YbCl2 (Pbca, No. 61) by MS2 -> volume 25 Å³/atom; vs measured: volume = 25.61 Å³/atom (diffraction)
CdSnP2 chalcopyrite by PBEsol -> volume 25 Å³/atom
rocksalt SrS (Fm-3m, No. 225) by r2SCAN0 -> volume 27 Å³/atom; vs measured: volume = 27.27 Å³/atom (diffraction)
hexagonal La2O3 (P-3m1) by MS2 -> volume 16 Å³/atom; vs measured: La2O3 (Ia-3): volume = 18.62 Å³/atom (diffraction)
Magnéli phase Ti4O7 by BLYP -> volume 11 Å³/atom; vs measured: volume = 10.57 Å³/atom (diffraction)
B1 ZrN by PBE -> volume 12 Å³/atom; vs measured: volume = 11.99 Å³/atom (diffraction)
chalcopyrite LiGaTe2 by r2SCAN0 -> volume 30 Å³/atom
spinel CoCr2O4 (Fd-3m) by BLYP -> volume 11 Å³/atom; vs measured: volume = 10.34 Å³/atom (diffraction)